DFT results

Compound	Symmetry	Theory	Mean atomic volume [Å³/atom]	observed
CsAg5Te3	P42/mnm	r2SCAN+rVV10	27.0	volume 27.51 Å³/atom (diffraction)
ScCrF5	C2/m	GGA-PBEsol	15.2	-
LiBO2	#166	PBE0	6.0	LiBO2 (P21/c): volume 9.26 Å³/atom (diffraction)
Na3Mg2SbO6	#12	r²SCAN	11.0	-
KLuCl4	P2/c	GGA-PBE	32.8	-
LaBi2I4Br	#11	r2SCAN+rVV10	39.2	-
Sn3Ge2As2Te5	#8	rev-vdW-DF2	29.1	-
Tl2PtI5Cl	#7	r2SCAN+rVV10	34.4	-
Cs2MoO2Cl4	#44	GGA-PBE	31.0	-
CsNiMnF6	#74	r²SCAN	15.3	-
BaEu2Au2Sb2	#71	GGA-PBE	30.6	-
Cs3LaSb2	#72	r2SCAN+rVV10	51.9	-